Simulation summary

Within r²SCANh, Mo1 O6 Sc2 (P321) is found to have an energy of formation of -3.08 eV/atom. Ba3 Cd2 P4 (C2/m) was studied in r²SCAN+rVV10, where its free path beyond which half of the heat is carried at 300 K by the Boltzmann equation in r2SCAN equals 26.5 nm and its share of the heat-carrying phonons' scattering that is by four-phonon collisions at 300 K by the Boltzmann equation in r2SCAN equals 8.6 %. Within DFT-r2SCAN, manganese carbodiimide (MnCN2) (R-3m) is found to have an energy of formation of -0.30 eV/atom. Mg1 S2 Zn1 (P-4m2) was studied in DFT-r2SCAN, where its lattice thermal conductivity in its best direction at 300 K by the Boltzmann equation in r2SCAN equals 18.96 W/(m K). Mo4Ru (R-3m) was studied in DFT-r2SCAN, where its volume equals 15.3 Å³/atom. Within r²SCAN, for the best-conducting or the mean polarisation, P1 Pd5 Sb1 (P4/mmm) (remark: above a zero of ε1 at 1.43 eV that is too damped to count) is found to have an energy of the lowest plasmon for the best-conducting or the mean polarisation of 16.72 eV. Ca1 N6 Ti4 (Cmcm) was studied in DFT-HSE06, where its computed band gap equals 1.14 eV. MnAu4 (I4/m) was studied in DFT-r2SCAN, where its energy of formation equals -0.20 eV/atom. Bi1 O6 Ru1 Zr1 (P312) was studied in DFT-r2SCAN, where its density equals 6.79 g/cm³, its energy above competing phases equals 66 meV/atom and its cohesive energy equals 5.44 eV/atom. Within DFT-r2SCAN, a La6 N5(131) slab (C2/m) is found to have a work function of 2.23 eV. Sc2PdIn8 (P4/mmm) was studied in DFT-r2SCAN, where its mean ε2 of the transitions between bands from 800 to 2500 nm equals 43.6, its mean absorption of a small sphere in water from 700 to 1350 nm equals 3.78 μm² per μm³ and its mean absorption of a small sphere in water from 400 to 700 nm equals 12.5 μm² per μm³. Within Boltzmann equation in r²SCAN, Ruddlesden-Popper Ba2ZrO4 (I4/mmm) is found to have a share of the lattice thermal conductivity that is tunnelling between modes at 300 K by the Boltzmann equation in r2SCAN of 8.38 %, a ratio of the best direction's lattice thermal conductivity to the worst's at 300 K by the Boltzmann equation in r2SCAN of 1.32, a lattice thermal conductivity in r2SCAN at 300 K in the worst direction of 2.98 W/(m K), a mean width of the phonons, as a share of their frequency, at 300 K by the Boltzmann equation in r2SCAN of 4.65 % and a mean lattice thermal conductivity at 300 K by the Boltzmann equation in r2SCAN of 3.62 W/(m K). Within DFT-HSE06, ZnTe (F-43m) (temperature: 300) is found to have a lattice thermal conductivity along c at 300 K by the Boltzmann equation in HSE06 of 17.32 W/(m K). Experiment gives ZnTe (F-43m) a thermal conductivity of 0.18 W/(cm K) (300 K, lattice part). rutile germania (P4_2/mnm) was studied in r²SCANh (remark: without LO-TO splitting), where its top optical phonon equals 877 cm-1. Experimentally, it has a highest zone-centre phonon of 873 cm⁻¹ (rutile-type, 300 K, micro-Raman spectroscopy). Within DFT-r2SCAN, Al4 Co1 Fe1 (P4/mmm) is found to have a largest atomic moment of 0.96 μB, a magnetisation of 0.00 T, a size of the spin polarisation at Fermi level of 0.00 % and a lead of parallel spins over the best other order of -16 meV per magnetic atom. tin niobate (SnNb2O6) (C2/c) was studied in DFT-r2SCAN, where its energy of formation equals -2.59 eV/atom.